First-principles data

When Al₅PtPd₂ [I4/mmm, No. 139] is calculated with HSE06, the min. optical phonon freq. at Γ (imag. as negative) is 60.76 1/cm.
When La₄SiO₈ [C2/m, No. 12] is calculated with r2SCAN, the effective mass of electrons is 0.63 m₀.
We ran PBEsol on BeZn₂Te₃ [Cmc2₁, No. 36] and found that its enthalpy of formation is -0.4 eV/atom.
When Cu₂RhF₆ [R3̄, No. 148] is calculated with r2SCAN+D3(BJ), the mean atomic volume is 13 Å³/atom.
We ran HSE03 on Ru₃GaGe₂ [P6/mmm, No. 191] (remark: doubtful) and found that its density of states N(E) averaged over approximately EF ± 0.2 eV is 0.645 states/eV per atom.
We ran rev-vdW-DF2 on Ta2WVTe8 [P3m1] (-0.8% biaxial strain in the (0001) plane) (remark: doubtful) and found that its magnetic moment per atom is 0.1 μB per atom.
When EuAu [Cmcm] is calculated with PBEsol, the mean atomic volume is 26 Å³/atom.
We ran PBEsol+SOC on TaWCo₄Al₂ [P4/mmm, No. 123] and found that its magnetic moment per atom is 0.5 μB per atom.
We ran r2SCAN+rVV10 on HfMo2Se4Te2 [P3m1] and found that its ρ is 7.112 g/cc, its average distance from each atom to its closest neighbor is 2.646 Å, its unit cell dimension a is 3.504 Å, its lattice constant c is 20.68 Å and its avg. NN distance at the Hf site (6 neighbors) is 2.644 Å.
We ran r2SCAN+D4 on C₆Al₂Cl₁₀N₂S₄ [P1̄, No. 2] (-2% uniaxial strain along [001]) (remark: doubtful) and found that its effective mass of electrons is 2.10 m₀.
We ran r2SCAN+rVV10 on CaNb₂In₄ [I4/mmm, No. 139] and found that its density of states N(E) averaged over approximately EF ± 0.2 eV is 0.555 states/eV per atom.
When Pt₅Pd₃ [R3̄m, No. 166] is calculated with SevenNet-0 (machine-learned potential), the G_VRH is 49.46 GPa, the Hill Young's modulus EH is 137.5 GPa, the C11 is 301.4 GPa, the C12 is 175.2 GPa, the C13 is 152.3 GPa and the C33 is 315.4 GPa.
We ran r2SCAN on Cs₂Zn₂AsP [P6̄m2, No. 187] and found that its enthalpy of formation is -0.5 eV/atom.
When HfZrSeTe₅ [Pm, No. 6] is calculated with rev-vdW-DF2, the calculated Eg is 0.0 eV.
When cubic potassium manganese chloride (at 2 GPa) is calculated with SCAN (remark: doubtful), the effective mass of electrons is 2.70 m₀.
We ran MACE-MPA-0 (machine-learned potential) on Cs₂Eu₂PAs [P4mm, No. 99] and found that its min. optical phonon freq. at Γ (imag. as negative) is 37.47 1/cm.
We ran MACE-MPA-0 (machine-learned potential) on In₂GaPBi₂ [I4̄m2, No. 119] (on the lattice of In2GaPSb2) and found that its C44 is 21.35 GPa, its Poisson's ratio (Voigt–Reuss–Hill average) is 0.403, its polycrystalline P-wave velocity is 3.441 km/s, its transverse wave speed cT in a polycrystalline solid is 1.386 km/s and its elastic-constant Debye temperature TD is 149.4 K.
When Ga₄STe₅ [C2/m, No. 12] is calculated with HISS, the calculated Eg is 0.0 eV.
We ran N12 on VO [R-3m] (started as R-3m) and found that its mean atomic volume is 9 Å³/atom. Experimentally, VO (Fm-3m) has a volume of 8.74 Å³/atom (diffraction).
We ran HSE06 on Li₂Ba₂BiSb [Imma, No. 74] (-1% biaxial strain in the (001) plane) and found that its unit cell dimension a is 6.981 Å, its lattice constant b is 6.979 Å, its lattice constant c is 15.43 Å, its ρ is 5.471 g/cc, its average distance from each atom to its closest neighbor is 3.111 Å and its minimum distance from Bi to its nearest neighbors is 2.978 Å.
We ran PBEsol on PdNi₂B [Cmcm, No. 63] (+1% biaxial strain in the (001) plane) and found that its mean atomic volume is 10 Å³/atom.
We ran BEEF-vdW on Fe₃Pt [Pm3̄n, No. 223] (spins parallel) and found that its density of states N(E) averaged over approximately EF ± 0.2 eV is 0.832 states/eV per atom, its spin polarization near EF is -68.12 % and its highest spin moment of any atom is 2.806 μ_B. In the lab, Fe3Pt (ordered fcc, Pm-3m) shows an ordered moment of 2.7 μB (for Fe).
When Ge₂Te₅ [C2/m, No. 12] (+5.4% shear strain between [100] and [010]) is calculated with SCAN, the calculated minimum direct band gap is 0.389 eV.
When ScVTa₂O₈ [P2, No. 3] (+1.5% biaxial strain in the (001) plane) is calculated with PET-OMat-S (machine-learned potential), the strain energy is 4.742 meV/atom and the average in-plane stress (tensile positive) is 4.279 GPa.